DFT results

[r2SCAN+D3(BJ)] Sn3ZrSe8 (P-3m1): orientationally averaged effective hole mass (harmonic average) = 0.354 mₑ
[PBE] Al2GaIn2N5 (R3m), magnesium incorporated on the indium sublattice (MgIn) (site 2 of 2), substitution level 1/6: calculated largest spacing between adjacent energy levels near the Fermi level = 1.135 eV, calculated HOMO-LUMO gap = 0.000 eV
[PBEsol] AlGa2ScO6 (R3), neutral missing scandium atom (VSc), 40-site supercell: average outward breathing displacement of the defect's nearest neighbours = 0.120 Å, largest displacement of a host atom = 0.343 Å
[bond-order (force field)] zinc telluride (110) surface (F-43m), thickness t = 17.5 Å: surface energy = 0.7 J/m2; vs experiment: surface energy = 0.56 J/m² ((110) face, fracture energy, fracture experiments)
[PET-OMat-S (machine-learned potential)] Ga2AsSb (R3m), neutral hydrogen in an interstitial position (H_i), 32-atom supercell, referenced to the pure elements: ΔE_f = 1.0 eV
[PBEsol] AlPN2, germanium incorporated on the aluminum sublattice (GeAl) in a sheet, 25% Ge-doped (remark: doubtful): work function Φ = 4.1 eV
[rev-vdW-DF2] 1T-SnSe2 (P-3m1): heat of formation = -0.3 eV/atom; vs experiment: formation enthalpy = -121.34 kJ/mol
[LDA] PtZrSSe3 (P3m1), neutral sulfur-on-selenium antisite (SSe) (site 2 of 3), 24-site supercell: DOS near E_F (about ±0.4 eV) = 0.145 states/eV per atom
[PBE] RhCoAl2 (P4/mmm), (110) surface, 6.2 Å film: surface energy = 2.0 J/m2
[PBE] Pd2GeSi (110) surface (P4/mmm), thickness t = 4.3 Å: calculated E_g = 0.0 eV
[B3LYP] MgZn4O5 (I4/mmm): calculated E_g = 3.5 eV; vs experiment: Mg0.2Zn0.8O (wurtzite, P63mc): band gap = 3.58 eV (film, 300 K, UV-Vis transmittance and reflectance)
[PW91] InBPSb (R3m), neutral missing phosphorus atom (VP), 28-site supercell (remark: doubtful): calculated largest spacing between adjacent energy levels near the Fermi level = 0.495 eV
[PBEsol] Mg3ZnGe4Te12 (Pm): heat of formation = -0.2 eV/atom
[PBEsol] Zr2Nb3SiCN3 (Cm), neutral Nb vacancy (5-fold site), 30-atom cell: DOS near E_F (about ±0.4 eV) = 0.372 states/eV per atom
[PBEsol] Sc2GaN3 (Cmc21): crystallographic density D_x = 4.491 g/cm3, mean NN distance = 2.003 Å, a = 10.73 Å, lattice constant b = 6.191 Å, unit-cell parameter c = 4.489 Å, mean separation ⟨d⟩ between gallium and its 4 closest neighbors = 2.005 Å
[PBE+D3(BJ)] Al2CTe (11-20) surface (R3m), thickness t = 5.4 Å: electron affinity (EA) = 4.2 eV
[r²SCAN] Hf2LaKO6 (100) surface (Imm2), thickness t = 5.9 Å: electron affinity (EA) = 1.6 eV
[PBEsol] AlCo8Nb2Ta (Cm): heat of formation = -0.3 eV/atom
[revPBE+D3(BJ)] Zn3CdMg2O6 (Cm) (remark: doubtful: it includes the strain energy of another functional's geometry): heat of formation = -1.7 eV/atom
[vdW-DF-cx] Sc2S3 (C2/m), (010) surface, 10.9 Å film: E_vac − E_VBM = 5.4 eV
[r²SCAN] Zn2MgO3 (Imm2), manganese incorporated on the zinc sublattice (MnZn), 25% Mn-doped: M_tot per cell = 5 μ_B, maximum site-projected spin moment = 4.410 μ_B
[LDA] AuHg3S2 (Pmma): average volume per atom = 21 Å³ per atom
[PBEsol] SnBeP2 (110) surface (I-42d), thickness t = 7.6 Å: electron affinity (EA) = 4.6 eV
[PBE] rutile tungsten dioxide (001) surface, thickness t = 5.4 Å: surface energy = 1.2 J/m2